[GFN1-xTB (tight binding)] monoclinic ordered Sn0.5Ge0.5 (space group #12), (001) biaxial strain, ε = +2.25%: total energy per atom referenced to zero strain = 12.90 meV atom⁻¹, average in-plane stress (σxx + σyy)/2 (tensile > 0) = 4.315 GPa
[PET-OMAD-S (machine-learned potential)] In3P2Sb (space group C222): bulk modulus B = 55 GPa
[r2SCAN meta-GGA] trigonal Si3Ge2Sn (space group #156), (0001) biaxial strain, ε = +0.5%: length of lattice vector a = 4.052 angstrom, unit-cell parameter c = 9.870 angstrom, ρ = 4.120 g/cc, ⟨dNN⟩ = 2.413 angstrom, shortest center-to-vertex distance in the Si coordination polyhedron = 2.339 angstrom, maximum first-shell bond length around silicon = 2.530 angstrom
[DFT (PBE)] GeSe, sheet, on the lattice of GeTe: computed bandgap = 0.7 eV
[HSE06@PBE] rhombohedral ordered LiTa0.5Nb0.5O3 (space group #148), +4.5% uniaxial deformation along [0001]: computed bandgap = 4.6 eV
[DFT (PBE)] orthorhombic ordered Na0.25Rb0.75H (space group #47), -0.5% uniaxial deformation along [010] (remark: doubtful): orientationally averaged effective hole mass (harmonic average) = 0.854 mₑ
[DFT (PBEsol)] monoclinic ordered Sn0.125Si0.875 (space group #8), at the lattice parameters of Si7Ge: DOS within ~0.2 eV of EF = 0.042 states/eV per atom
[DFT (PBE)] HfSi3C2Ge2 (space group P3m1), at 12 GPa: volume = 14 Å3/atom
[DFT (PBE)] Nb3Mo3PtAl (space group Pmm2), -0.75% biaxial strain in the (100) plane: DOS within ~0.2 eV of EF = 1.111 states/eV per atom
[LDA (VWN)] orthorhombic yttrium orthoaluminate (YAlO3) (space group #74) (remark: doubtful: it includes the strain energy of another functional's geometry): total energy with respect to the R-3c structure = -1.92 meV atom⁻¹
[DFT (PBEsol)] rhombohedral ordered Hf0.6Zr0.4O2 (space group #166), pressurized to 4 GPa: change in cell volume = -1.450 %
[MACE-MPA-0+D3(BJ) (machine-learned potential)] AsTaO4 (space group Pnna): volume = 14 Å3/atom
[PBE0@PBE] LiBiO3 (space group R-3c), on the lattice of LiNbO3: computed bandgap = 3.2 eV; vs measured: unstrained LiBiO3 (Pccn): optical gap = 1.8 eV (diffuse reflectance)
[r2SCAN meta-GGA] tetragonal Nb3Mo3C4 (space group #99), pressurized to 2.5 GPa: volume = 12 Å3/atom
[GFN1-xTB (tight binding)] Al4P2AsSb (space group R3m): volume = 22 Å3/atom
[r2SCAN meta-GGA] GeBiSbTe4, freestanding sheet (remark: doubtful): CBM depth below vacuum = 4.2 eV
[HSE06@PBE] HfSi2N4 (space group P21/m): computed bandgap = 3.6 eV
[DFT-LDA] HT-clinoenstatite magnesium metasilicate: ρ = 3.176 g/cc, ⟨dNN⟩ = 1.693 angstrom, length of lattice vector a = 10.00 angstrom, unit cell dimension b = 8.616 angstrom, unit-cell parameter c = 5.270 angstrom, lattice angle β of the conventional cell = 112.4 °; vs measured: MgSiO3 (enstatite (orthorhombic pyroxene), Pbca): density = 3.198 g/cm³ (single crystal, 298 K)
[r²SCAN+D3(BJ)] trigonal Sc2InN3 (space group #164), (0001) biaxial strain, ε = +2%: volume = 12 Å3/atom
[DFT (PBEsol)] rock salt titanium carbide (space group #225), pressurized to 10 GPa: volume = 10 Å3/atom; vs measured: TiC (Fm-3m) at ambient pressure: volume = 10.13 Å³/atom (diffraction)
[r²SCAN+rVV10] hexagonal ordered W0.5Mo0.5STe (space group #187), +0.75% shear deformation between [11-20] and [0001] (remark: without LO-TO splitting): highest phonon wavenumber at q = 0 (without LO–TO splitting) = 413 cm-1
[SevenNet-0 (machine-learned potential)] tetragonal LaLuAl2O6 (space group #121): frequency of the lowest Γ-point optical mode (negative values denote imaginary frequencies) = -138.3 cm-1
[PET-OMat-S (machine-learned potential)] tetragonal Co2CuAl (space group #123): frequency of the lowest Γ-point optical mode (negative values denote imaginary frequencies) = 198.4 cm-1
[DFT-LDA] orthorhombic ordered GeS0.5Se0.5 (space group #31), biaxially strained by -1.5% in the (010) plane, cell otherwise fixed: orientationally averaged effective hole mass (harmonic average) = 0.249 mₑ
[DFT (PBEsol)] MoSSe, sheet (remark: doubtful): valence band maximum below the vacuum level = 6.1 eV
[DFT (PBE)] tetragonal RbKHgO2 (space group #107), +2.4% uniaxial deformation along [001]: length of lattice vector a = 4.092 angstrom, unit-cell parameter c = 14.63 angstrom, ρ = 4.843 g/cc, ⟨dNN⟩ = 2.346 angstrom, average strain perpendicular to the loading direction = -0.939 %
[MACE-MPA-0 (machine-learned potential)] orthorhombic Fe3Pd5 (space group #25): bulk modulus B = 164 GPa
[DFT (PBEsol)] tetragonal ordered HfSn0.5Si0.5O4 (space group #119), (100) biaxial strain, ε = +3%: volume = 12 Å3/atom
[PET-MAD-S 1.6 (machine-learned potential)] Ag6GaAlF12 (space group R-3m): formation enthalpy = -2.0 eV/atom
[DFT-LDA] cadmium iodide (CdI2), freestanding sheet: computed minimum direct band gap = 2.550 eV
[PBE+U] hexagonal NaMnP3O9 (space group #188): net magnetic moment μ = 0.0 Bohr magnetons per atom
[PBE+U] monoclinic NaV4O8 (space group #12): formation enthalpy = -2.4 eV/atom